formula  space group  case  expt.  theory  remark  result
cubic ordered InSb0.25As0.75  P-43m  -  -  BLYP  doubtful; without LO-TO splitting  highest-frequency Γ mode without LO–TO splitting 174 cm⁻¹
trigonal Ga4TeSe2S  P3m1  -  -  PET-OMat-S+D3(BJ) (machine-learned potential)  -  cell volume per atom 25 Å^3/atom
orthorhombic PtSn4  Ccce  +0.5% biaxial strain in the (001) plane  -  rev-vdW-DF2  -  average DOS within approximately ±0.2 eV of the Fermi level 0.351 states/eV per atom; ΔE vs. the undeformed cell 0.353 meV atom⁻¹; direction-averaged in-plane stress σ_ip (positive for tension) 0.566 GPa
cubic SrZrO3  Pm-3m  -  -  HSE06@PBE  -  theoretical E_g 5.3 eV
tetragonal Fe2Pt2Ni  I4mm  -  -  DFT (PBEsol)  -  formation energy per atom -0.1 eV/atom
orthorhombic Cd3PAs  Cmme  -  -  PET-MAD-S 1.6 (machine-learned potential)  -  lowest zone-centre optic mode frequency (negative when imaginary) -59.54 cm⁻¹
tetragonal NaC  I41/acd  -  -  HSE06@PBE  -  theoretical minimum direct band gap 4.732 eV
tetragonal CsRbMgSe2  P-4m2  -  -  DFT (PBEsol)  -  static dielectric constant 9
orthorhombic CrTaO4  Cmmm  -1% biaxial strain in the (001) plane  -  PBEsol+U  -  maximum atom-resolved spin moment 2.706 Bohr magnetons
orthorhombic LiNi3Cu3Sn  Amm2  -1.6% biaxial strain in the (100) plane  -  DFT (PBEsol)  -  cell volume per atom 12 Å^3/atom
rock-salt PbSe  -  +2% biaxial strain in the (111) plane  unstrained PbSe (clausthalite, cubic, Fm-3m): density = 8.1 g/cm³ (single crystal); unstrained PbSe (cubic, Fm-3m): a = 6.14 Å  DFT (PBE)  -  lattice constant a 6.260 angstrom; crystal density 7.756 g/cm^3; mean nearest-neighbor separation 3.130 angstrom; shortest Se nearest-neighbour distance 3.130 angstrom; maximum first-shell Se–neighbour separation r_max 3.130 angstrom; (111) out-of-plane strain -2.025 %
tetragonal Tl2CdSnTe4  I-42m  +0.75% uniaxial strain along [110]  -  PBE0@PBE  -  theoretical E_g 1.6 eV
sillimanite (Al2SiO5)  Pnma  -  band gap = 9.1 eV (single crystal, XPS valence edge plus core-level electron energy loss onset)  DFT (PBEsol)  -  theoretical E_g 5.0 eV
tetragonal SnWO5  I4mm  at 9 GPa  -  HSE06@PBE  -  theoretical E_g 3.8 eV
monoclinic SiGeN2O  Cc  +1% uniaxial strain along [100]  -  PET-MAD-S 1.6+D3(BJ) (machine-learned potential)  -  ΔE vs. the undeformed cell 0.805 meV atom⁻¹; axial stress under uniaxial loading (tensile positive) 2.069 GPa
tetragonal Sr3HfTiO7  I4mm  -  -  r2SCAN meta-GGA  doubtful: it includes the strain energy of another functional's geometry  formation energy per atom -3.5 eV/atom
rhombohedral ordered Ge0.75Si0.25  R-3m  +0.5% biaxial strain in the (0001) plane  -  HSEsol  -  theoretical E_g 0.8 eV
monoclinic Ta2Se5  P2/m  -  -  r2SCAN+rVV10  doubtful: it includes the strain energy of another functional's geometry  ΔE (vs. Cmmm phase) -0.11 meV atom⁻¹
rhombohedral Y2InGaO6  R3  at 4 GPa  -  r2SCAN meta-GGA  -  relative volume change -2.311 %
hexagonal BN  P-6m2  -  -  DFT-LDA  doubtful: it includes the strain energy of another functional's geometry  ΔE (vs. P63/mmc phase) -2.14 meV atom⁻¹
HgGa2S4  P-42m  -  -  DFT-LDA  -  CBM effective mass 0.16 mₑ
rutile-type PdF2  P42/mnm  -  -  r2SCAN+rVV10  -  average DOS within approximately ±0.2 eV of the Fermi level 0.784 states/eV per atom
cubic Cs2AuGaCl6  Fm-3m  on the lattice of Cs2AgGaCl6  -  AM05  -  theoretical E_g 0.0 eV
BaCu2Se2  I4/mmm  -  BaCu2Se2 (Pnma): band gap = 1.63 eV (diffuse reflectance)  WC  -  theoretical E_g 0.4 eV